| formula | space group | case | method | remark | result | measured |
|---|---|---|---|---|---|---|
| TaCu₂Ga | Fm3̄m | - | WC | doubtful | near-Fermi-level density of states (DOS, window half-width ≈ 0.2 eV) 0.484 states/eV per atom | - |
| Na | Im3̄m | +1.12% shear, axes [110] and [001] | DFT (PBEsol) | - | near-Fermi-level density of states (DOS, window half-width ≈ 0.2 eV) 0.459 states/eV per atom; average electron speed at the Fermi level 10.70 10⁵ m/s; intraband plasma frequency ωp (isotropic average) 6.039 eV; direction-averaged ρλ 13.93 10⁻¹⁶ Ω m²; energy difference ΔE with respect to the unstrained lattice 0.034 meV atom⁻¹; shear stress τ 0.042 GPa | unstrained Na (Im-3m): plasma energy 5.7 eV (Drude fit to optical data) |
| δ′-NbN | - | - | SCAN | - | near-Fermi-level density of states (DOS, window half-width ≈ 0.2 eV) 0.187 states/eV per atom; average electron speed at the Fermi level 4.412 10⁵ m/s | - |
| Nb₂W₂C₃ | I4/mmm | - | optB88-vdW | - | near-Fermi-level density of states (DOS, window half-width ≈ 0.2 eV) 0.520 states/eV per atom | - |
| B1 ZrC | - | -1.5% axial strain in the [110] direction | DFT (r2SCAN) | - | near-Fermi-level density of states (DOS, window half-width ≈ 0.2 eV) 0.132 states/eV per atom; intraband plasma frequency ωp (isotropic average) 3.199 eV; direction-averaged ρλ 32.50 10⁻¹⁶ Ω m²; energy difference ΔE with respect to the unstrained lattice 3.808 meV atom⁻¹; uniaxial stress σ (positive in tension) -6.282 GPa | - |
| fcc Ag | - | - | DFT (r2SCAN) | - | near-Fermi-level density of states (DOS, window half-width ≈ 0.2 eV) 0.257 states/eV per atom; average electron speed at the Fermi level 14.73 10⁵ m/s; VRH shear modulus G 29.55 GPa; Young's modulus (Voigt–Reuss–Hill average) 80.94 GPa; c11 124.2 GPa; c12 92.91 GPa | shear modulus 30 GPa (bulk), Young's modulus 78 GPa, C11 124 GPa (single crystal, 300 K), C12 93.67 GPa (fcc, single crystal, 300 K) |
| kotulskite (PdTe) | P6₃/mmc | biaxially strained by +1.5% in the (0001) plane, cell otherwise fixed | DFT (r2SCAN) | - | near-Fermi-level density of states (DOS, window half-width ≈ 0.2 eV) 0.504 states/eV per atom; average electron speed at the Fermi level 5.856 10⁵ m/s; intraband plasma frequency ωp (isotropic average) 5.573 eV; ħω_p,ab 5.069 eV; intraband plasma energy for polarisation parallel to the c axis 6.465 eV; direction-averaged ρλ 10.36 10⁻¹⁶ Ω m² | - |
| rock-salt ZrN | Fm-3m | +1.5% shear strain between [110] and [001] | DFT (r2SCAN) | - | near-Fermi-level density of states (DOS, window half-width ≈ 0.2 eV) 0.326 states/eV per atom; average electron speed at the Fermi level 10.32 10⁵ m/s; intraband plasma frequency ωp (isotropic average) 8.863 eV; direction-averaged ρλ 6.705 10⁻¹⁶ Ω m²; energy difference ΔE with respect to the unstrained lattice 1.171 meV atom⁻¹; shear stress τ 2.016 GPa | ZrN (Fm-3m): plasma energy 8.08 eV (film, Drude-Lorentz fit to a published dielectric function) |
| HfTiC | R3m | - | DFT (r2SCAN) | - | near-Fermi-level density of states (DOS, window half-width ≈ 0.2 eV) 0.613 states/eV per atom; average electron speed at the Fermi level 3.260 10⁵ m/s | - |
| Nb₃Ru₂Al | P4/mmm | - | DFT (PBE) | - | near-Fermi-level density of states (DOS, window half-width ≈ 0.2 eV) 0.775 states/eV per atom | - |
| Pt₂Al₃ | P3̄m1 | - | DFT-LDA | - | near-Fermi-level density of states (DOS, window half-width ≈ 0.2 eV) 0.172 states/eV per atom | - |
| cubic Ti₃Sb | - | - | DFT (PBEsol) | - | near-Fermi-level density of states (DOS, window half-width ≈ 0.2 eV) 1.633 states/eV per atom; VRH shear modulus G 28.39 GPa; Young's modulus (Voigt–Reuss–Hill average) 79.40 GPa; c11 223.6 GPa; c12 83.25 GPa; c44 13.86 GPa | - |
| Nb₃WAl₂C₂ | P3m1 | - | WC | - | near-Fermi-level density of states (DOS, window half-width ≈ 0.2 eV) 0.370 states/eV per atom | - |
| ZrLi | Pm3̄m | - | RPBE | - | near-Fermi-level density of states (DOS, window half-width ≈ 0.2 eV) 1.070 states/eV per atom; average electron speed at the Fermi level 3.105 10⁵ m/s; intraband plasma frequency ωp (isotropic average) 4.022 eV; direction-averaged ρλ 10.85 10⁻¹⁶ Ω m² | - |
| D022 NbAl₃ | - | - | DFT (PBEsol) | - | near-Fermi-level density of states (DOS, window half-width ≈ 0.2 eV) 0.133 states/eV per atom; intraband plasma frequency ωp (isotropic average) 1.652 eV; ħω_p,ab 1.612 eV; intraband plasma energy for polarisation parallel to the c axis 1.729 eV; direction-averaged ρλ 74.26 10⁻¹⁶ Ω m²; resistivity–mean free path product in the basal plane 78.36 10⁻¹⁶ Ω m² | - |
| W₂Si₃ | I4/mmm | in the W₂Al₃ lattice | DFT-LDA | - | near-Fermi-level density of states (DOS, window half-width ≈ 0.2 eV) 0.617 states/eV per atom | - |